DFT results

GdRh3B [Pm-3m]
functional: MACE-MPA-0 (machine-learned potential)
mean atomic volume: 15.0 Å³/atom
measured: volume 14.64 Å³/atom (diffraction)

Al2Cu [P-3m1], +3% biaxial strain in the (11-20) plane
functional: PBE
mean atomic volume: 15.3 Å³/atom
measured: unstrained Al2Cu (I4/mcm): volume 14.96 Å³/atom (diffraction)